Simulation summary

Task: estimate the PBE0@PBE result for tetragonal zirconium dioxide(100) (P4_2/nmc) (film 7.2 angstroms in thickness).
Answer: theoretical E_gap 6.07 eV
In the lab, bulk ZrO2 (tetragonal, P42/nmc) shows a band gap of 5.8 eV.

Q: What does r2SCAN give for rhombohedral MgZnSnGeO6 (R3)?
A: The theoretical E_gap is 3.02 eV.

Task: estimate the PBE0 result for ScGaN2 (P4/mmm).
Answer: theoretical E_gap 1.15 eV

Task: estimate the r²SCAN+D4 result for rhombohedral aluminum oxide (R-3).
Answer: theoretical E_gap 6.78 eV
When Al2O3 (α, R-3c) is measured, the band gap is 8.8 eV (300 K).

Task: estimate the PBE result for tetragonal Sr2AgO4(001) (I4/mmm) (film 12.5 angstroms in thickness).
Answer: theoretical E_gap 0.00 eV

Task: estimate the PBE result for orthorhombic InGaAl6 (Immm).
Answer: theoretical E_gap 0.00 eV

Q: What does HSE06 give for zinc-blende ZnSe(110) (film 9.8 angstroms in thickness)?
A: The theoretical E_gap is 3.06 eV.
In experiments on bulk ZnSe (zincblende, F-43m), the band gap is 2.71 eV (300 K).

Q: What does r2SCAN give for monoclinic SnGeSb2Se5 (Cm)?
A: The theoretical E_gap is 0.00 eV.

Task: estimate the HSE06 result for orthorhombic SiSn(001) (Pmma) (H-terminated 18.1 Å slab).
Answer: theoretical E_gap 0.62 eV

Task: estimate the revTPSS result for HfNi4AsP (Cmmm).
Answer: theoretical E_gap 0.00 eV

Q: What does LDA (VWN) give for a sheet of 1T-niobium disulphide (5-layer stack)?
A: The theoretical E_gap is 0.00 eV.
Measurements on bulk NbS2 (phase not stated) find a band gap of 0 eV (a metal, no gap).

Task: estimate the AM05 result for orthorhombic WMoSi4(010) (Cmmm) (film 11.8 angstroms in thickness).
Answer: theoretical E_gap 0.00 eV

Q: What does HSE06@PBE give for orthorhombic magnesium silicon arsenide(010) (Pna2_1) (film 4.2 angstroms in thickness)?
A: The theoretical E_gap is 2.07 eV.
When bulk MgSiAs2 (I-42d) is measured, the band gap is 1.83 eV.

Task: estimate the HSE06@PBE result for GeSiO4 (P21).
Answer: theoretical E_gap 6.46 eV

Q: What does HSE06 give for a sheet of In2TeSe?
A: The theoretical E_gap is 2.10 eV.

Task: estimate the PBEsol result for orthorhombic TaW2(001) (Fmmm) (film 13.5 angstroms in thickness).
Answer: theoretical E_gap 0.00 eV

Q: What does WC give for the (11-20) surface of Sn2GeSeTe2 (P3m1) (6.4 Å film)?
A: The theoretical E_gap is 0.39 eV.

Task: estimate the LDA (VWN) result for a sheet of rhombohedral tantalum(IV) sulfide (R-3m) (1-layer-thick film).
Answer: theoretical E_gap 0.00 eV

Task: estimate the HSE06@PBE result for InAlN2 (P3m1).
Answer: theoretical E_gap 2.08 eV
In experiments on Al0.5In0.5N (alloy, wurtzite, P63mc), the optical gap is 2.56 eV (film, sputtered on sapphire, degenerate n-type 10^20-10^21 cm-3, Burstein-Moss shifted).

Q: What does r2SCAN give for trigonal Sr3Zr2RuO9 (P-3m1)?
A: The theoretical E_gap is 0.00 eV.

Task: estimate the PBE+D3(BJ) result for a sheet of monoclinic SnPtS2Se2 (P2/m) (1-layer-thick film).
Answer: theoretical E_gap 1.21 eV

Task: estimate the PBEsol+D3(BJ) result for rhombohedral MgZnSe2 (R3m).
Answer: theoretical E_gap 1.57 eV

Task: estimate the HSE06@PBE result for trigonal CaGaGeH(11-20) (P3m1) (film 4.2 angstroms in thickness).
Answer: theoretical E_gap 1.00 eV

Q: What does HSE06@PBE give for SnGe2W3O15 (Cm)?
A: The theoretical E_gap is 3.84 eV.